First-principles data

At the DFT (PBE) level, tetragonal copper monoxide (CuO) (P4_2/mmc) ((001)-plane biaxial strain: -4.5%) shows an atomic volume of 10.6 Å³/atom. As measured, unstrained CuO (C2/c) has a volume of 10.13 Å³/atom (diffraction).
At the r2SCAN meta-GGA level, tetragonal Sn2Hf4SiGeO16 (P-4m2) (uniaxially strained by +0.8% along [110]) shows a lattice constant a of 6.697 Å, a cell length c of 6.455 Å, a ρ of 7.504 g/cm3, a mean nearest-neighbour (NN) spacing of 1.858 Å, a minimum distance from Ge to its nearest neighbors of 1.757 Å and a maximum distance from Ge to its first-shell neighbors of 1.757 Å.
At the r2SCAN meta-GGA level, proustite (silver orthothioarsenite) (uniaxially strained by +3% along [0001]) shows a computed VBM–CBM gap of 1.07 eV. Experiment gives unstrained Ag3AsS3 (R3c) a band gap of 2.0 eV (approximate).
At the DFT (PBE) level, monoclinic TiHfB2 (P2_1/m) (+1% biaxial (001) strain at constant perpendicular cell length) shows a near-Fermi-level density of states (DOS, window half-width ≈ 0.2 eV) of 0.520 states/eV per atom, a total energy per atom referenced to zero strain of 3.122 meV/atom and an average in-plane stress (σxx + σyy)/2 (tensile > 0) of 4.720 GPa.